Calculated properties

Task: estimate the r2SCAN result for rock-salt magnesium monoxide (remark: without LO-TO splitting).
Answer: highest phonon wavenumber at q = 0 (without LO–TO splitting) 399 cm⁻¹
When it is measured, the highest zone-centre phonon is 396.5 cm⁻¹ (rocksalt, single crystal, 295 K, infrared reflectance).

Q: What does optB86b-vdW give for HfSe (I41md) (remark: without LO-TO splitting)?
A: The highest phonon wavenumber at q = 0 (without LO–TO splitting) is 223 cm⁻¹.

Q: What does PBEsol give for YSc2S3 (P-3m1) (remark: without LO-TO splitting)?
A: The highest phonon wavenumber at q = 0 (without LO–TO splitting) is 320 cm⁻¹.

Task: estimate the BEEF-vdW result for Pt5Au (P4/mmm, no. 123) ((001)-plane biaxial strain: +1.2%) (remark: without LO-TO splitting).
Answer: highest phonon wavenumber at q = 0 (without LO–TO splitting) 169 cm⁻¹

Task: estimate the PBEsol result for Ba2H3Br (P-3m1, no. 164) (at the lattice parameters of Ba2H3I) (remark: without LO-TO splitting).
Answer: highest phonon wavenumber at q = 0 (without LO–TO splitting) 860 cm⁻¹

Q: What does BEEF-vdW give for TiFeCoSi (F-43m, no. 216) (at the lattice parameters of CrFeCoSi) (remark: without LO-TO splitting)?
A: The highest phonon wavenumber at q = 0 (without LO–TO splitting) is 362 cm⁻¹.

Q: What does r2SCAN give for Na2InBiI6 (R3, no. 146) (remark: without LO-TO splitting)?
A: The highest phonon wavenumber at q = 0 (without LO–TO splitting) is 136 cm⁻¹.

Task: estimate the r2SCAN result for TaNiCu4 (F-43m, no. 216) (at the lattice parameters of TaPtCu4) (remark: without LO-TO splitting).
Answer: highest phonon wavenumber at q = 0 (without LO–TO splitting) 385 cm⁻¹

Task: estimate the PBEsol result for Na3VH6 (R-3, no. 148) (remark: without LO-TO splitting).
Answer: highest phonon wavenumber at q = 0 (without LO–TO splitting) 1611 cm⁻¹

Q: What does PET-OMat-S (machine-learned potential) give for ordered Cd0.2Hg0.8S0.2Te0.8 (Imm2, no. 44) (remark: without LO-TO splitting)?
A: The highest phonon wavenumber at q = 0 (without LO–TO splitting) is 208 cm⁻¹.

Q: What does r2SCAN give for BaCrF6 (R-3m, no. 166) ((0001)-plane biaxial strain: -0.5%) (remark: without LO-TO splitting)?
A: The highest phonon wavenumber at q = 0 (without LO–TO splitting) is 621 cm⁻¹.

Task: estimate the SevenNet-0 (machine-learned potential) result for ZnIn2Te2Se2 (C2, no. 5) (remark: without LO-TO splitting).
Answer: highest phonon wavenumber at q = 0 (without LO–TO splitting) 174 cm⁻¹